We ran DFT-PBE on Fe5Co6Pt2Ni in P4mm and found that its mean density of states in a window of roughly ±0.4 eV centred on EF is 0.780 states/eV per atom, its spin polarization near EF is -51.88 % and its maximum spin magnetic moment on a single atom is 2.750 μ_B.
When C3GePb4 in P3m1, #156 is calculated with DFT-r2SCAN (remark: doubtful: it includes the strain energy of another functional's geometry), the formation enthalpy is 1.22 eV atom⁻¹.
When AgClLaN in R3m, #160 is calculated with DFT (LDA), the calculated lowest direct bandgap is 2.380 eV.
Measurements on Mg0.5Cd0.5 (Pmma) find a volume of 21.31 Å³/atom (diffraction). We ran r²SCAN+rVV10 on ordered Mg0.5Cd0.5 in Pm-3m, #221 and found that its V/N is 20.6 Å^3/atom.
We ran PBE+D3(BJ) on BiSbTe3 in R3m, #160 (under +6.75% shear between [11-20] and [1-100]) and found that its calculated band gap is 0.00 eV.
When Cs2I6Pd in I4/mmm, #139 (+0.5% (001) biaxial strain) is calculated with DFT-PBEsol (remark: doubtful: the gap is so narrow that the bands may be inverted), the CBM effective mass is 0.14 m0.
When enargite AsCu3S4 (+1.5% (001) biaxial strain) is calculated with DFT-PBE, the longest As–neighbour distance in the first coordination sphere is 2.325 Å and the strain along the (001) plane normal is -0.973 %.
We ran r²SCAN+D3(BJ)-ATM on La4N2S3 in Pnnm, #58 and found that its lowest zone-center optical phonon frequency (negative if imaginary) is 35.23 1/cm.
When unstrained AsB (zinc blende, F-43m) is measured, the smallest direct gap is 4.12 eV (300 K, spectroscopic ellipsometry). We ran HSE06@PBE on wurtzite AsB in P63mc, #186 (-1% (0001) biaxial strain) and found that its calculated lowest direct bandgap is 3.130 eV.
We ran DFT-PBEsol on AgCu5Pt2 in Cmmm, #65 (-1.5% (010) biaxial strain) and found that its length of lattice vector a is 7.122 Å, its cell parameter along the b axis is 7.753 Å, its c-axis lattice parameter is 3.732 Å, its D_calc is 13.15 g/cm3, its average nearest-neighbour interatomic distance is 2.570 Å and its shortest bond length from Ag to its first coordination sphere is 2.594 Å.
We ran DFT-PBE on γ-AlTi in P4/mmm, #123 and found that its (ρλ)_ab is 8.383 10⁻¹⁶ Ω m² and its ρ × λ parallel to the c axis is 10.47 10⁻¹⁶ Ω m².
When AsGaIn4Sb4 in R-3m, #166 is calculated with PET-OMat-S (machine-learned potential), the V/N is 26.9 Å^3/atom.
We ran DFT-PBE on Ba2BiO6Ta in P4/mmm, #123 (remark: doubtful: it includes the strain energy of another functional's geometry) and found that its formation enthalpy is -2.45 eV atom⁻¹.
As measured, BrLi (NaCl structure, Fm-3m) at ambient pressure has a band gap of 7.6 eV. We ran GW (G0W0@PBE) on rock-salt BrLi in Fm-3m, #225 (at a pressure of 15 GPa) and found that its calculated band gap is 7.77 eV.
When SiSn2GeO8 in Cmm2 is calculated with DFT-r2SCAN, the mh* (harmonic average over directions) is 1.515 m0.
We ran DFT (LDA) on Sr2SCl2 in Ibam (remark: doubtful: it relaxed to a cell whose proportions differ from the given one's by over 8%) and found that its CBM effective mass is 0.42 m0.
As measured, Ru (P63/mmc) at ambient pressure has a Young's modulus of 430 GPa. As measured, Ru (hcp, P63/mmc) at ambient pressure has a shear modulus of 173 GPa. When fcc Ru (at a pressure of 4 GPa) is calculated with MACE-MPA-0 (machine-learned potential), the Hill-averaged shear modulus GH is 219.7 GPa, the VRH-averaged elastic modulus E is 542.6 GPa and the enthalpy relative to hcp is 120.3 meV atom⁻¹.
When Fe4O5 in Cmcm, #63 is calculated with DFT-r2SCAN, the mean density of states in a window of roughly ±0.4 eV centred on EF is 0.339 states/eV per atom, the spin polarization near EF is -99.49 % and the maximum spin magnetic moment on a single atom is 3.787 μ_B.
When unstrained MgO (magnesia, Fm-3m) is measured, the band gap is 7.8 eV. We ran HSE06@PBE on MgO (+0.8% (001) biaxial strain) and found that its calculated lowest direct bandgap is 6.383 eV.
We ran DFT-PBE on TaSbO5 in Pm and found that its formation enthalpy is -2.03 eV atom⁻¹.
When ordered ZnS0.2Te0.8 in R3m, #160 is calculated with PBEsol0, the calculated lowest direct bandgap is 2.071 eV.
We ran AM05 on InNbO6Pb2 in Amm2, #38 and found that its mh* (harmonic average over directions) is 0.714 m0.
We ran DFT-PBE on GeSiW in Pm, #6 (+1% (001) biaxial strain) and found that its mean density of states in a window of roughly ±0.4 eV centred on EF is 0.219 states/eV per atom, its E(ε) − E(0) is 4.082 meV atom⁻¹ and its average of the two in-plane principal stresses (tension taken as positive) is 4.541 GPa.
We ran DFT-PBEsol on GaN4Sc2Y in Cm, #8 and found that its calculated band gap is 0.55 eV.
We ran r²SCAN+SOC on HfSn2 in P6222, #180 (+2.4% equibiaxial strain in (0001), other strain components zero) (remark: doubtful) and found that its E(ε) − E(0) is 17.97 meV atom⁻¹.
As measured, Rh (Fm-3m) at ambient pressure has a volume of 13.75 Å³/atom (diffraction). When Rh (at a pressure of 6 GPa) is calculated with GFN1-xTB (tight binding), the V/N is 13.8 Å^3/atom.
In the lab, BP (F-43m) shows a bulk modulus of 172 GPa. We ran DFT-r2SCAN on zinc-blende BP in F-43m, #216 and found that its bulk modulus B is 170 GPa.
We ran MACE-MPA-0 (machine-learned potential) on CoRh in P3m1 and found that its V/N is 12.9 Å^3/atom.
We ran EAM (force field) on Au7Cu in C2/m, #12 (+3% (100) biaxial strain) and found that its V/N is 16.4 Å^3/atom.
When AgNaSe in P4/nmm, #129 (+1.5% (001) biaxial strain) is calculated with DFT-HSE06, the calculated band gap is 1.05 eV.
When AsIn (cubic, F-43m) is measured, the formation enthalpy is -58 kJ/mol. When AsIn in P4/mmm, #123 is calculated with PBE+D3, the formation enthalpy is 0.10 eV atom⁻¹.
When Cd2S3SeZn2 in P3m1, #156 (+3% (0001) biaxial strain) is calculated with Stillinger-Weber (force field), the E(ε) − E(0) is 15.99 meV atom⁻¹ and the average of the two in-plane principal stresses (tension taken as positive) is 3.255 GPa.